Simulation summary

When B2 PdCu [Pm-3m] (+1% uniaxial deformation along [110]) is calculated with DFT (PBEsol), the volume is 13.0 Å³/atom. Experimentally, unstrained PdCu (Pm-3m) has a volume of 13.34 Å³/atom (diffraction).

We ran PET-OMAD-S (machine-learned potential) on cubic antiperovskite Sr₃NBi and found that its volume is 27.6 Å³/atom.

When AgAl [I4₁/amd] is calculated with DFT (PBEsol), the volume is 16.2 Å³/atom. When AgAl (R-3m) is measured, the volume is 17.18 Å³/atom (diffraction).

We ran RPBE on Ag₃Ir [P-6m2] and found that its volume is 17.3 Å³/atom.

We ran DFT (PBEsol) on RhCuAg2 [P4/mmm] and found that its volume is 14.5 Å³/atom.

We ran TPSS on Nowotny–Juza LiZnAs ((001) biaxial strain, ε = -2%) and found that its volume is 16.9 Å³/atom.

We ran PET-MAD-S 1.6+D3(BJ) (machine-learned potential) on rutile HfO₂ [P4₂/mnm] and found that its volume is 12.5 Å³/atom. Measurements on HfO2 (P21/c) find a volume of 11.53 Å³/atom (diffraction).

When hexagonal close-packed Ag is calculated with PET-MAD-S 1.6 (machine-learned potential), the volume is 17.5 Å³/atom. In experiments on Ag (P63/mmc), the volume is 17.81 Å³/atom (diffraction).